Computed values

Calculations on orthorhombic ordered In₀.₅Ga₀.₅P₀.₅Sb₀.₅ (No. 25) (+1.2% biaxial strain in the (100) plane) with SevenNet-l3i5+D3(BJ) (machine-learned potential) yield an average volume per atom of 27.3 Å³ per atom.

With PBE, we obtain for orthorhombic ordered Mg₀.₅Zn₀.₅Sn₂O₅ (No. 38) an average volume per atom of 13.5 Å³ per atom.

With PBEsol, we obtain for Sc2InAlN4 (R-3m) (+2.4% biaxial strain in the (0001) plane, other dimensions held) a mean nearest-neighbor separation of 2.226 angstrom, a minimum distance from N to its nearest neighbors of 2.176 angstrom and a largest N–ligand distance in the first coordination shell of 2.320 angstrom.

In experiments on VN (Fm-3m), the volume is 8.77 Å³/atom (diffraction). Calculations on rock-salt VN (Fm-3m) with LDA yield an average volume per atom of 8.3 Å³ per atom.

With PBEsol, we obtain for HfWCSi (R3m) (+2% uniaxial strain along [1-100]) a density of states within about 0.2 eV of the Fermi energy of 0.340 states/eV per atom, an avg. Fermi velocity vF of 3.838 10⁵ m/s, an elastic strain energy of 3.149 meV per atom and a stress along the uniaxial loading direction (positive for tension) of 3.755 GPa.

Calculations on PbGe3 (R3m) (on the lattice of SnGe3) with revPBE yield a density of states within about 0.2 eV of the Fermi energy of 0.120 states/eV per atom.

Calculations on MgCd2ZnTe4 (Cm) (-1% uniaxial strain along [001]) with LDA yield an electron band mass of 0.08 m0.

Experiment gives SiO2 (P41212) at ambient pressure a volume of 14.11 Å³/atom (10 K, diffraction). Calculations on tetragonal SiO₂ (No. 92) (at 5 GPa) with PET-OMAD-S+D3(BJ) (machine-learned potential) yield an average volume per atom of 11.2 Å³ per atom.

When Fe3O4 (Fd-3m) is measured, the formation enthalpy is -1117.1 kJ/mol (magnetite, 298 K). Calculations on magnetite (Fe₃O₄) with AM05 (remark: doubtful: it includes the strain energy of another functional's geometry) yield a formation energy of -1.16 eV per atom.

With PET-OMat-S (machine-learned potential), we obtain for monoclinic Au₃In₂Bi (No. 12) an average volume per atom of 23.3 Å³ per atom.

Calculations on cubic Pb₂HfSnO₆ (No. 225) with PBE (remark: doubtful: it includes the strain energy of another functional's geometry) yield a formation energy of -1.92 eV per atom.

Calculations on alpha-Bi₂O₃ (+1.5% biaxial strain in the (010) plane) with AM05 yield a harmonic average of the effective mass of holes over crystal directions of 1.193 m0.

As measured, unstrained Bi2Te3 (R-3m) has a smallest direct gap of 0.18 eV. Calculations on rhombohedral Bi₂Te₃ (No. 166) (+1.5% biaxial strain in the (0001) plane) with GW (G0W0@PBEsol) yield a calculated smallest direct gap of 0.369 eV.

With optB88-vdW, we obtain for tetragonal Ca₃Ti₂SnO₉ (No. 123) a formation energy of -3.11 eV per atom.

Calculations on orthorhombic ordered Ba₀.₅Sr₀.₅RuO₃ (No. 38) (+1% uniaxial strain along [100]) with SevenNet-0 (machine-learned potential) yield an average volume per atom of 13.2 Å³ per atom.

With r2SCAN, we obtain for monoclinic AlB₂N₃ (No. 9) an a of 4.604 angstrom, a lattice constant b of 8.000 angstrom, a lattice parameter c of 5.982 angstrom, a crystallographic density Dx of 2.811 g/cm^3, a mean nearest-neighbor separation of 1.514 angstrom and an interaxial angle β in the conventional cell of 103.6 degrees.

Calculations on a freestanding sheet of ordered Sn₀.₅Ge₀.₅Bi₂Te₄ (+2% uniaxial strain in its plane, at right angles to a shortest lattice vector, other dimensions held) with PBEsol yield a mean nearest-neighbor separation of 3.014 angstrom, a thickness d from the bottommost to the topmost atom of 11.14 angstrom, a minimum distance from Te to its nearest neighbors of 2.798 angstrom and a largest Te–ligand distance in the first coordination shell of 3.313 angstrom.

With LDA, we obtain for tetragonal TaVSe₅ (No. 107) (at 1.5 GPa) a density of states within about 0.2 eV of the Fermi energy of 0.623 states/eV per atom.

With rigid-ion Morse (force field), we obtain for MgZnO2 (Pmmn) (+1% biaxial strain in the (010) plane) an average volume per atom of 9.4 Å³ per atom.

Calculations on monoclinic ordered Sn₀.₅Si₀.₅O₂ (No. 5) with PBEsol yield an average volume per atom of 18.2 Å³ per atom.

With PBE+U, we obtain for tetragonal GdCo₄As₂ (No. 136) a largest atomic spin magnetic moment of 6.910 Bohr magnetons.

Measurements on Mg0.25Zn0.75O (alloy, wurtzite, P63mc) find a band gap of 3.8 eV (film, 300 K, optical absorption). With HSE06@PBE, we obtain for MgZn3O4 (I-42m) (+3% biaxial strain in the (100) plane, other dimensions held) a calculated smallest direct gap of 2.757 eV.

With PBEsol, we obtain for rhombohedral LaBiFe₂O₆ (No. 146) a net spin moment of 0.60 μB per atom.

Calculations on cubic LaC₆ (No. 221) with PET-MAD-S 1.6 (machine-learned potential) yield a wavenumber of the lowest-lying optical phonon at the Brillouin zone centre (negative if imaginary) of -521.4 1/cm.